First-principles data

| Formula | Space group | Case | Functional | Remark | Result | observed |
|---|---|---|---|---|---|---|
| AgCdHf2 | P4mm | - | PET-OMAD-S (machine-learned potential) | - | G_H 43.21 GPa; isotropic Young's modulus in the Voigt–Reuss–Hill (VRH) scheme 112.9 GPa; second-order elastic constant C11 151.2 GPa; second-order elastic constant C12 54.05 GPa; second-order elastic constant C13 83.44 GPa; second-order elastic constant C33 132.6 GPa | - |
| Se4SnZr | I-4 | +2% biaxial strain in the (001) plane | r2SCAN | - | atomic volume 33.5 Å³ per atom | - |
| CaO6Sr2W | Fm-3m | - | PET-MAD-S 1.6+D3(BJ) (machine-learned potential) | - | atomic volume 13.9 Å³ per atom | CaO6Sr2W (P21/c): volume 13.84 Å³/atom (293 K, diffraction) |
| Ni4Si4TiZr | Cmmm | - | r2SCAN | - | calculated bandgap 0.00 eV | - |
| PbSnTe2 | R-3m | - | r2SCAN | without LO-TO splitting | maximum zone-center phonon frequency (no LO-TO splitting) 109 1/cm | Pb0.5Sn0.5Te (alloy, cubic rocksalt, Fm-3m): highest zone-centre phonon 41.13 cm⁻¹ (300 K, inelastic neutron scattering) |
| GeN2OSi | Cm | -0.5% biaxial strain in the (001) plane | PET-OMat-S (machine-learned potential) | - | lowest q = 0 optical phonon frequency ν_opt (minus sign if imaginary) 210.0 1/cm | - |
| Cd3Mg3S8Zn2 | Pm | - | PBE | - | hole effective mass (harmonic mean over directions) 0.505 m0 | - |
| cubic O3SrTi | - | - | GW (G0W0 from PBE) | - | calculated lowest direct band-gap energy E_dir 3.679 eV | smallest direct gap 3.75 eV (perovskite, ellipsometry) |
| MoSe4W | - | two-dimensional (2D) nanosheet, +1.5% uniaxial strain along a shortest lattice vector | GFN1-xTB (tight binding) | - | average electron effective mass 0.56 m0 | - |
| CuPt-ordered AlInP2 | - | - | PBE | - | density 3.597 g/cc; mean distance to the closest neighbouring atom 2.428 Å; cell parameter a 4.049 Å; c lattice constant 19.88 Å; mean bond length between the In site and its 4 nearest neighbours 2.540 Å | - |
| MnAl2Te4 | Fmm2 | - | PBEsol | - | average electron effective mass 0.69 m0 | - |
| B2LaNi3 | P6/mmm | on the lattice of LaRh3B2 | r2SCAN | - | density of states N(E) averaged over approximately E_F ± 0.2 eV 0.736 states/eV per atom; degree of spin polarisation around E_F -1.17 %; maximum local spin moment 0.107 Bohr magnetons | - |